Computed values

We ran r2SCAN+D3(BJ) on rhombohedral Hg3Cd5Se6Te2 (space group R3m) and found that its volume is 30.1 Å³/atom.
When monoclinic InSc6YN8 (space group C2/m) (ε_biax = +3% in the (001) plane, all other strains zero) is calculated with r2SCAN meta-GGA, the mean electron effective mass is 0.33 m_e.
We ran r2SCAN+D3(BJ) on trigonal ordered WS1.75Te0.25 (space group P3m1) and found that its lowest optical phonon at the zone centre (negative if imaginary) is 16.92 cm⁻¹.
When rhombohedral CuAg2Co2 (space group R3m) is calculated with EAM (force field), the bulk modulus is 142 GPa.
When CsAlSe2 (space group C2/c) is calculated with r2SCAN meta-GGA, the transverse speed of sound in a polycrystal is 1.395 km/s and the elastic Debye temperature is 141.8 K.
When orthorhombic Ag2BaSiO3Se (space group Cmm2) is calculated with r2SCAN meta-GGA, the calculated band gap is 0.69 eV.
We ran DFT (PBEsol) on RbZn4P3 (space group R-3m) and found that its volume is 20.1 Å³/atom. In experiments on RbZn4P3 (P4/mmm), the volume is 20.74 Å³/atom (200 K, diffraction).
When La6UO12 (space group R-3) (+1% biaxial strain in the (0001) plane) is calculated with DFT (PBEsol) (remark: without LO-TO splitting), the highest zone-center phonon frequency is 679 cm-1.
We ran r2SCAN meta-GGA on orthorhombic CoTaSc2 (space group Imm2) and found that its bulk modulus is 103 GPa.
We ran r2SCAN meta-GGA on tetragonal SnPt2U2 (space group P4/mbm) and found that its density of states within about 0.2 eV of the Fermi level is 1.038 states/eV per atom, its spin polarisation near the Fermi level is 47.28 % and its largest spin moment on one atom is 2.166 μB.
We ran r2SCAN-L on V2Si (space group I4/mmm) and found that its formation energy is -0.39 eV/atom.
When rhombohedral SnWS2Se2 (space group R3m) (at p = 3 GPa) is calculated with HSE06+D3(BJ) (remark: doubtful), the calculated band gap is 0.24 eV.
We ran DFT (PBEsol) on tetragonal AuFe2WN (space group P4/mmm) (fixed CrFe2AuN cell) and found that its calculated band gap is 0.00 eV.
We ran r2SCAN meta-GGA on triclinic Fe4Sb4Se3S (space group P1) (remark: doubtful) and found that its mean electron effective mass is 3.74 m_e.
When TlAuCdS2 (space group P2/c) is calculated with PET-MAD-S 1.6 (machine-learned potential) (remark: without LO-TO splitting), the highest zone-center phonon frequency is 328 cm-1.
When cubic PbPt7 (space group Fm-3m) ((110) plane strained biaxially by -1%) is calculated with SevenNet-0 (machine-learned potential), the volume is 16.5 Å³/atom.